Computed values

We ran DFT (PBEsol) on Hf2Nb2CN3 [Pm] (+1.5% biaxial strain in the (001) plane) and found that its cell volume per atom is 11.3 A^3/atom.
When cotunnite (lead(II) chloride) (+3% equibiaxial strain in (001)) is calculated with PBE0@PBE, the calculated minimum direct band gap is 5.645 eV. As measured, PbCl2 (Pnma) has a band gap of 4.86 eV (probably a direct gap, at an unstated temperature, from optical spectra, on microcrystals embedded in NaCl).
We ran WC+SOC on HfTa2 intermetallic [Fd-3m] and found that its calculated electronic band gap is 0.00 eV.
We ran PBEsol+SOC on a two-dimensional (2D) nanosheet of GeSc2Te4 (remark: doubtful: the k-mesh, or the interpolation on it, may be too coarse) and found that its work function Φ is 4.97 eV.
When SnGeBi2Te5 [P1] (P1 ordered phase, 56% dissimilar pairs) is calculated with PW91, the energy per atom referenced to the Cm atomic arrangement is -0.342 meV atom⁻¹.
When wurtzite CdO [P63mc] is calculated with PET-OMAD-S (machine-learned potential), the C44 is 14.07 GPa, the isotropic Poisson ratio (VRH) is 0.439, the longitudinal sound velocity vl (polycrystalline) is 4.254 km s⁻¹, the vt (polycrystal) is 1.406 km s⁻¹ and the elastic Debye temperature θD is 188.3 K. In the lab, CdO (cubic, Fm-3m) shows a Debye temperature of 415 K.
We ran PET-OMat-S (machine-learned potential) on Fe7Co4Mn3 intermetallic [P4/mmm] and found that its cell volume per atom is 11.3 A^3/atom.
When CdHgI4 (cadmium mercury iodide) [C2/m] is calculated with DFT (PBE) (remark: doubtful), the reciprocal of the direction-averaged inverse hole effective mass is 0.748 mₑ.